First-principles data

compound, space group, system, measured, functional, remark, result
YRu2Si2, I4/mmm, "Sb substituting for Si, 1 in 10", -, r2SCAN, -, substitution energy 1.23 eV
TiTaSi4(010), Amm2, t_film = 3.5 Å, -, PBE, -, work function 4.82 eV
Bi2TeSSe, Pm, -, -, optB88-vdW, -, mean electron effective mass 0.15 electron masses
GeSiO4, P21, -, -, RPBE, -, theoretical band gap 4.11 eV
Ga2AlN3(010), Imm2, t_film = 14.3 Å, "Ga2AlN3 (alloy, P63mc): band gap 4.09 eV (film, photoluminescence peak)", HSE06@PBE, -, theoretical smallest direct gap 3.309 eV
GeSb2S2Te2, R3m, -, -, optB88-vdW, -, hole mass (harmonic mean over directions) 0.288 m_e; shear modulus (Hill average) 19.26 GPa; Young's modulus (Hill average) 49.78 GPa; elastic constant C11 78.43 GPa; elastic constant C12 27.91 GPa
ScAlO3 perovskite(001), Pnma, t_film = 9.9 Å, -, PBE, -, ionization potential 6.33 eV
ordered W0.5Mo0.5Si2, C2/m, -, -, PBEsol, -, volume 13.3 Å³ per atom
ThCr2Si2-type BaRu2As2(101), -, t_film = 4.0 Å, -, PET-MAD-S 1.6 (machine-learned potential), -, surface energy 1.36 J/m²
Li8PNH2, I-4, -, -, vdW-DF2, -, formation energy -0.66 eV per atom
CoNiSi4(11-20), R-3m, t_film = 3.8 Å, -, PBEsol, -, mean distance to the nearest neighbour 2.280 Å; distance between the film's outermost nuclei 2.066 Å; shortest distance between two atoms 2.266 Å
ordered Ta0.5Nb0.5C, P4/mmm, -, -, r2SCAN, -, density of states within about 0.4 eV of the Fermi level 0.325 states/eV per atom
TaW(010), Cmmm, t_film = 11.5 Å, -, r2SCAN, -, work function 4.87 eV
Mg2ZnO3(100), P21/m, t_film = 10.2 Å, -, LDA, -, work function 5.53 eV
ordered Hf0.5Zr0.5C, Pmmn, "neutral vacant Hf site, 32-atom supercell, referenced to the pure elements", -, PET-OMAD-S (machine-learned potential), -, formation energy 9.38 eV
MoCrC2(10-10), P-3m1, t_film = 9.7 Å, -, PBEsol, doubtful, mean distance to the nearest neighbour 2.023 Å; distance between the film's outermost nuclei 8.335 Å; shortest distance between two atoms 1.936 Å